Calculated properties

Calculations on the Ba-In-Bi compound BaIn₄Bi₂ (P4₂/mnm, tetragonal) with PET-MAD-S 1.6 (machine-learned potential) yield a heat of formation of -0.32 eV per atom.
With DFT (LDA), we obtain for lithium yttrium sulfide (LiYS₂) (I4₁/amd, tetragonal) (remark: doubtful: it includes the strain energy of another functional's geometry) a heat of formation of -2.00 eV per atom.
With hybrid DFT (HSE06), we obtain for hafnium titanium niobium nitride (HfTiNbN₃) (P3m1, trigonal) (remark: doubtful: it includes the strain energy of another functional's geometry) a heat of formation of -1.54 eV per atom.
Calculations on the Ir-Pt compound Ir₅Pt (Cmmm, orthorhombic) with PET-OMat-S (machine-learned potential) yield a heat of formation of 0.04 eV per atom.
Calculations on BaSrBiAt (R3m, rhombohedral) with hybrid DFT (HSE06) yield a heat of formation of -1.52 eV per atom.
Calculations on Sn₂HgO₂Cl₂ (C2/m, monoclinic) with DFT (LDA) (remark: doubtful: it includes the strain energy of another functional's geometry) yield a heat of formation of -1.15 eV per atom.
Calculations on RbKGe₂H₆ (Pm, monoclinic) with PET-OMat-S+D3(BJ) (machine-learned potential) yield a heat of formation of -0.18 eV per atom.
With DFT (LDA), we obtain for the Pt-In compound Pt₃In (I4/mmm, tetragonal) a heat of formation of -0.29 eV per atom.
With DFT (LDA), we obtain for α-V2O5 (Pmmn) (remark: doubtful: it includes the strain energy of another functional's geometry) a heat of formation of -2.52 eV per atom. Experiment gives it a formation enthalpy of -1551 kJ/mol (powder, 298 K, standard enthalpy quoted from the CRC Handbook).
With vdW-DF-C09, we obtain for barium lead oxide (BaPb₃O₄) (Pm, monoclinic) (remark: doubtful: it includes the strain energy of another functional's geometry) a heat of formation of -1.66 eV per atom.
Calculations on strontium nickel tin silicide (Sr₄Ni₄Sn₇Si) (Cm, monoclinic) with AM05 (remark: doubtful: it includes the strain energy of another functional's geometry) yield a heat of formation of -0.47 eV per atom.
With DFT (r2SCAN), we obtain for strontium iron boride (SrFeB) (P4/nmm, tetragonal) (remark: doubtful: it includes the strain energy of another functional's geometry) a heat of formation of -0.08 eV per atom.
Calculations on the Hf-Ru-In compound Hf₅Ru₄In (P4/mmm, tetragonal) with r2SCAN+SOC (remark: doubtful: it includes the strain energy of another functional's geometry) yield a heat of formation of -0.71 eV per atom.
Calculations on Sn₅GeSi₆C₄ (Fmm2, orthorhombic) with TM (remark: doubtful: it includes the strain energy of another functional's geometry) yield a heat of formation of 0.53 eV per atom.
Calculations on the Co-Fe-Pt-Ni compound Co₄FePtNi₁₂ (P-1, triclinic) with DFT (PBEsol) yield a heat of formation of -0.02 eV per atom.
With DFT (PBEsol), we obtain for the Ti-Au-Zn compound TiAuZn₂ (F-43m, cubic) a heat of formation of -0.28 eV per atom.